At the DFT (PBEsol) level, intermetallic BaLaZn2Ga2 (P-3m1) shows a formation energy of -0.5 eV atom⁻¹.
According to DFT (LDA), Be2Ta (P6/mmm) has a density of states within about 0.2 eV of the Fermi energy of 0.315 states/eV per atom and an average Fermi velocity of 5.494 10⁵ m/s.
According to mBJ, strontium aluminum gallium sulfide (SrAlGaS4) (I222) (remark: doubtful) has an orientationally averaged effective hole mass (harmonic average) of 1.071 m0.
According to PET-OMat-S (machine-learned potential), cesium sodium antimonide (CsNa2Sb) (Fm-3m) (remark: without LO-TO splitting) has a highest-frequency Γ mode without LO–TO splitting of 122 cm-1.
At the DFT (PBEsol) level, tantalum oxide (Ta2O3) (C2/c) shows a formation energy of -2.3 eV atom⁻¹.
According to DFT (PBEsol), intermetallic Ti3MoRu2 (Cmmm) has a Debye temperature from elastic constants of 445.3 K.
According to DFT (PBEsol), V6SiAs (Pm-3) (remark: without LO-TO splitting) has a highest-frequency Γ mode without LO–TO splitting of 352 cm-1.
According to DD-r2SCANH, rock-salt MgSe (Fm-3m) (+3.6% uniaxial strain along [001]) has a calculated VBM–CBM gap of 3.1 eV. Experiment gives unstrained MgSe (zinc blende, F-43m) a band gap of 4.05 eV (300 K).
At the DFT (r2SCAN) level, zirconium titanium boride (ZrTi2B6) (R-3m) (at the lattice parameters of Ti2GaB6) shows a density of states within about 0.2 eV of the Fermi energy of 0.126 states/eV per atom.
At the DFT (r2SCAN) level, FrNa2AsS4 (I-42m) (under biaxial strain of +0.75% in the (100) plane) shows a static relative permittivity of 7.
At the hybrid DFT (HSE06) level, CaZnGa2Al (I-4m2) (+3% biaxial strain in the (001) plane) (remark: doubtful) shows an E(ε) − E(0) of 14.75 meV per atom.
According to DFT (LDA), yttrium oxide (Y2O3) (C2/m) has an average volume per atom of 13 Å^3/atom. In experiments on Y2O3 (Ia-3), the volume is 14.89 Å³/atom (diffraction).